First-principles data

Compound; Symmetry; Case; Method; Volume [A^3/atom]; experimental value
Cu2GaInO4; C2/m; pressurized to 7.5 GPa; MACE-MPA-0 (machine-learned potential); 12.2; -
MoS3SeTa; P3m1; -; rev-vdW-DF2; 19.3; -
Br4Pb; P-43m; -; rev-vdW-DF2; 36.0; -
Si2N2O; Cmc21; +1% biaxial strain in the (100) plane; DFT (PBEsol); 12.2; unstrained Si2N2O (Cmc21): volume = 11.76 Å³/atom (diffraction)
CuGaI4; I-4; ε_biax = +0.75% in the (001) plane; PET-OMAD-S (machine-learned potential); 35.5; unstrained CuGaI4 (I-4): volume = 35.91 Å³/atom (diffraction)
ordered In0.75Ga0.25N; Pm; ε_biax = -0.75% in the (001) plane; GFN1-xTB (tight binding); 16.0; -
cubic O3Re; -; -; DFT (LDA); 12.7; volume = 13.02 Å³/atom (diffraction)
FeCoPdCu; Pmmm; -3% biaxial strain in the (001) plane; PET-OMat-S (machine-learned potential); 12.2; -
GaTh; Pnma; -; rVV10+SOC; 26.2; volume = 25.58 Å³/atom (diffraction)
La2MnSnO6; Fm-3m; at 10 GPa; PET-OMat-S (machine-learned potential); 12.8; -
ordered Mg0.5Zn0.5O; Pmc21; uniaxial strain ε = +0.8% along [100]; PET-MAD-S 1.6 (machine-learned potential); 11.8; -
Pb4S2SeTe; Pmm2; -; rev-vdW-DF2; 28.9; -
Ga4P3Sb; Amm2; -; DFT (r2SCAN); 22.3; -
NiSi; Pmmn; uniaxial strain ε = -1.5% along [100]; DFT (PBEsol); 11.3; unstrained NiSi (Pnma): volume = 12.15 Å³/atom (diffraction)
ZnSiN2; Ima2; -; PET-MAD-S 1.6 (machine-learned potential); 11.7; -
K2MnF4; I4/mmm; -; DFT (PBE); 17.1; -
Ni4Cu3In7; P3m1; at 5 GPa; PET-OMat-S (machine-learned potential); 17.7; -
Ti3C2Ge; P63/mmc; -1.2% biaxial strain in the (0001) plane; DFT (PBE); 12.2; -
HfNbSi4Zr2; Pmmm; -; PET-OMAD-S (machine-learned potential); 16.9; -
NbO8TaY2; C2; ε_biax = -2% in the (001) plane; DFT (PBEsol); 11.8; -
As; Im-3m; -; DFT (LDA); 18.0; As (R-3m): volume = 21.30 Å³/atom (4 K, diffraction)
NbSi4Ti; F222; uniaxial strain ε = -0.75% along [001]; DFT (PBEsol); 14.0; -
Ge5Si; Imm2; -0.75% biaxial strain in the (001) plane; DFT (LDA); 21.2; -
NbNCl; Pmn21; -; DFT (LDA); 17.4; -
ordered InP0.25As0.75; Pmm2; ε_biax = +2.4% in the (001) plane; PET-OMat-S (machine-learned potential); 29.5; -
2H-CSi; -; -; DFT (PBE); 10.6; volume = 10.34 Å³/atom (diffraction)
rocksalt CdO; -; pressurized to 4 GPa; DFT (LDA); 12.1; CdO (Fm-3m) at ambient pressure: volume = 12.94 Å³/atom (diffraction)
HgMgSeTe; R3m; -; PBE+D3; 24.8; -
MnSe; Fm-3m; pressurized to 3 GPa; SevenNet-0 (machine-learned potential); 19.2; MnSe (P63mc) at ambient pressure: volume = 24.70 Å³/atom (diffraction)
B2 NbRu; Pm-3m; -; SCAN; 15.6; volume = 16.14 Å³/atom (diffraction)
Ga2InO6Sc; R3; R3-type order, 38% pairs of dissimilar atoms; DFT (PBEsol); 10.9; -
GaAlP2; R3m; -; MACE-MPA-0 (machine-learned potential); 20.8; -